MgBeGeO4 (space group Pnma) by DFT-HSE06 -> volume per atom 9.2 A^3/atom
Cu2WS4 (space group P-42c) by r2SCAN+rVV10 -> volume per atom 22.0 A^3/atom
CsLaTe2 (space group R-3m, #166) by r2SCAN+rVV10 -> volume per atom 42.9 A^3/atom
ZnPtO2 (space group C2/m, #12) by DFT-HSE06 -> volume per atom 11.3 A^3/atom
ZrIrSb (space group F-43m) by r2SCAN+rVV10 -> volume per atom 20.9 A^3/atom
Li6GeSbSeS (space group I4mm, #107) by vdW-DF3-opt2 -> volume per atom 17.6 A^3/atom
Cu4Ge11Te13 (space group Cm, #8) by DFT-r2SCAN -> volume per atom 26.1 A^3/atom
TiSiO4 (space group Cmcm) by DFT-HSE06 -> volume per atom 10.9 A^3/atom
Cs3GeTe3 (space group C2/c) by r2SCAN+rVV10 -> volume per atom 43.5 A^3/atom [observed: volume = 43.44 Å³/atom (diffraction)]
CuTiF6 (space group P-1, #2) by r2SCAN+U -> volume per atom 12.7 A^3/atom
Tl2SiO3 (space group Cmc21) by DFT-r2SCAN -> volume per atom 18.0 A^3/atom
ThRu2P2 (space group P3_221, #154) by DFT-r2SCAN -> volume per atom 17.8 A^3/atom
AlGeSe3 (space group R-3, #148) by rev-vdW-DF2 -> volume per atom 23.4 A^3/atom
CoAuO2 (space group P6_3/mmc, #194) by r2SCANh -> volume per atom 10.9 A^3/atom
PdCl2 (space group Pnnm, #58) by DFT-r2SCAN -> volume per atom 26.0 A^3/atom [observed: volume = 23.33 Å³/atom (diffraction)]
Sr2LaO3 (space group P-3m1, #164) by DFT-r2SCAN -> volume per atom 17.1 A^3/atom
LaCu7O12 (space group Im-3, #204) by r2SCAN+U -> volume per atom 9.7 A^3/atom
LiAg2SbSeS3 (space group P1, #1) by DFT-r2SCAN -> volume per atom 24.1 A^3/atom
Tl2HgS2 (space group C2/m, #12) by DFT-r2SCAN -> volume per atom 30.2 A^3/atom
Sc8O6N (space group Fm-3m, #225) by DFT-r2SCAN -> volume per atom 11.9 A^3/atom
PbPtO2 (space group Imma, #74) by r2SCAN+rVV10 -> volume per atom 15.1 A^3/atom
Zr6SiB11 (space group P-62m, #189) by DFT-r2SCAN -> volume per atom 10.8 A^3/atom
CaMg2 (space group P63/mmc) by DFT-r2SCAN -> volume per atom 28.3 A^3/atom [observed: volume = 28.74 Å³/atom (293 K, diffraction)]
ordered FeGa2.5Al0.5 (space group P2_1, #4) by DFT-r2SCAN -> volume per atom 15.5 A^3/atom